DFT results

We ran DFT (PBE) on Cu2O (space group Pn-3m) and found that its Voigt–Reuss–Hill shear modulus is 8.08 GPa, its Young's modulus (Voigt–Reuss–Hill average) is 23.65 GPa, its C11 is 122.5 GPa, its C12 is 104.4 GPa, its C44 is 7.49 GPa and its Poisson's ratio (Voigt–Reuss–Hill average) is 0.464. Measurements on Cu2O (Pn-3m) find a shear modulus of 10.35 GPa (cuprite), a Young's modulus of 30.12 GPa (cuprite), a C11 of 116.5 GPa (pulse-echo), a C12 of 100.3 GPa (pulse-echo), a C44 of 10.9 GPa (4 K, ultrasonic pulse echo) and a Poisson's ratio of 0.454 (single crystal, ultrasonic).
We ran PBE0 on GeSi3 (space group R3m) (biaxial ε_∥ = +1% in (0001) ∥ {111}_cubic) (remark: doubtful: the step to a band edge, which was taken from another method's bands, may not hold here) and found that its calculated widest DOS gap near the Fermi level E_F is 1.917 eV and its calculated HOMO-LUMO gap is 1.917 eV.
When a neutral O monovacancy (site 4 of 4) in Mg4Zn3O7 (magnesium zinc oxide) (space group C2/m) (56 atoms per supercell, pure elements as reference) is calculated with r2SCAN meta-GGA, the E_form is 5.69 eV.
When Al2Zn3Si3N8 (space group Pm) is calculated with DFT (PBEsol), the ΔH_f is -0.96 eV/atom.
When the (10-10) facet of intermetallic RuCu2Al6 (space group P-3m1) (film 10.6 angstroms in thickness) is calculated with DFT (PBE), the mean nearest-neighbour distance is 2.480 angstrom, the slab thickness d between the centres of the outermost atoms is 9.306 angstrom and the shortest interatomic distance d_min is 2.431 angstrom.
We ran DFT (PBEsol) on CuAu-type BiNa and found that its ΔH_f is -0.31 eV/atom. Experimentally, it has a formation enthalpy of -15.6 kcal/mol (298 K).
When AlIn2NSb2 (space group I-4m2) is calculated with DFT-LDA, the calculated bandgap energy is 0.00 eV.
We ran DFT (PBEsol) on the (11-20) facet of CuPt-type Ga2AsSb (film 4.2 angstroms in thickness) and found that its electron affinity (EA) is 3.83 eV.
We ran revPBE on the (100) facet of intermetallic PdAu (space group P4/nmm) (film 4.3 angstroms in thickness) (remark: doubtful: it includes the strain energy of another functional's geometry) and found that its surface energy γ is 1.09 J m⁻².
We ran DFT (PBE) on HfVS4 (space group P2/m) (remark: doubtful: it includes the strain energy of another functional's geometry) and found that its ΔH_f is -1.20 eV/atom.
We ran optB88-vdW on ZrTaC2 (space group P4/mmm) (remark: doubtful) and found that its electronic DOS in a window of about ±0.4 eV centered on the Fermi energy is 0.292 states/eV per atom.
When a neutral Ca-on-Li antisite (next to 3 Li and 3 Si) in Li4CaMgSi2 (space group R3m) (32-atom cell) is calculated with DFT (PBE), the electronic DOS in a window of about ±0.4 eV centered on the Fermi energy is 0.191 states/eV per atom.
When Ga incorporated on the Si sublattice (site 4 of 4) in SnSi4C3Ge2 (space group P3m1) (8.33% Ga doping) is calculated with r2SCAN meta-GGA, the electronic DOS in a window of about ±0.4 eV centered on the Fermi energy is 0.069 states/eV per atom.
When Te substituting for Se in a sheet of InGaSSe (1 in 9) is calculated with DFT-LDA, the ionisation energy is 5.62 eV.
We ran PBE+D3(BJ) on a sheet of HfTaSn2S8 (space group P2/m) (1 layer) and found that its electronic DOS in a window of about ±0.2 eV centered on the Fermi energy is 0.144 states/eV per atom.
When In incorporated on the Mo sublattice (site 2 of 2) in W2MoN3 (tungsten molybdenum nitride) (space group P3m1) (substituted fraction x = 1/8) is calculated with r2SCAN meta-GGA, the substitutional energy is 2.33 eV.
When neutral antisite Se on the W sublattice in MoWSe2S2 (space group P-6m2) (periodic cell with 24 atoms) is calculated with HSE06 hybrid DFT (remark: doubtful), the calculated widest DOS gap near the Fermi level E_F is 0.623 eV. Measurements on MoWSe2S2 (alloy, P63/mmc) find an optical gap of 1.74 eV (nanostructure, UV-Vis absorbance).
When a (001)-cut slab of GeO2 (ca. 11 Å thick, outermost oxygen exchanged for selenium) is calculated with DFT (PBE), the ionisation energy is 6.31 eV.
When neutral H at an interstitial site in CoNiSi4 (cobalt nickel silicide) (space group P4/mmm) (periodic cell with 24 atoms) is calculated with RPBE, the electronic DOS in a window of about ±0.4 eV centered on the Fermi energy is 0.161 states/eV per atom.
We ran DFT (PBE) on Bi incorporated on the vanadium sublattice (site 2 of 2) in TiV3O8 (titanium vanadium oxide) (space group C2/m) (substituted fraction x = 1/9) (remark: doubtful: it includes the strain energy of another functional's geometry) and found that its substitutional energy is 4.97 eV.
We ran DFT (PBEsol) on a neutral O vacancy in α-cristobalite SiO2 (space group P41212) (24-atom cell) and found that its avg. 1NN radial relaxation around the defect (+ outward, − inward) is -0.291 angstrom and its largest displacement magnitude among host-lattice atoms is 0.837 angstrom.
We ran rigid-ion Morse (force field) on the (010) facet of GeSiO4 (space group P2_12_12) (film 4.7 angstroms in thickness) and found that its surface energy γ is 1.30 J m⁻².
We ran RPBE on the (100) facet of PbSbO2Br (space group I4mm) (film 5.9 angstroms in thickness) and found that its electron affinity (EA) is 4.07 eV.
We ran DFT (PBE) on the (110) facet of rock salt TiN (film 7.5 angstroms in thickness) and found that its surface energy γ is 2.68 J m⁻².
When a neutral Cu interstitial in Nb2AsP (space group Imm2) (36-atom cell) is calculated with r2SCAN meta-GGA (remark: doubtful: the average over energy may be far from the value at the Fermi level itself, and can even change the other way), the electronic DOS in a window of about ±0.4 eV centered on the Fermi energy is 0.252 states/eV per atom.
We ran r2SCAN meta-GGA on Ga6PN2As3 (space group P31m) and found that its atomic volume is 18.1 Å3/atom.
We ran rev-vdW-DF2 on a freestanding sheet of Sc2Se2Te (space group R3m) (3 monolayers) and found that its calculated bandgap energy is 0.19 eV.
We ran rev-vdW-DF2 on a freestanding sheet of PdPtSe2S2 (space group Pc) (2 monolayers) and found that its electron affinity (EA) is 4.34 eV.
We ran DFT (PBE) on TaWN2 (tantalum tungsten nitride) (space group P3m1) (+0.8% biaxial strain in the (0001) plane) and found that its electronic DOS in a window of about ±0.4 eV centered on the Fermi energy is 0.592 states/eV per atom.
When P incorporated on the S sublattice (site 2 of 2) in Hf3S2Se3Te (space group P3m1) (substituted fraction x = 1/8) is calculated with PBE+D3(BJ), the lattice constant a is 3.690 angstrom, the length of lattice vector c is 18.08 angstrom, the mean dopant–neighbour distance over the 3 closest atoms is 2.554 angstrom and the relative change in mean atomic volume is -1.012 %.
We ran r2SCAN meta-GGA on Al6As4SbP (space group C222) and found that its mean nearest-neighbour (NN) distance of phosphorus for a coordination number of 4 is 2.395 angstrom.
We ran DFT (PBEsol) on a (100)-cut slab of Sn (ca. 9 Å thick, outermost tin exchanged for germanium) and found that its mean nearest-neighbour distance is 2.877 angstrom, its vertical height h between the lowest and highest atoms is 4.809 angstrom and its distance from a substituted site to the nearest host atom in the film is 2.877 angstrom.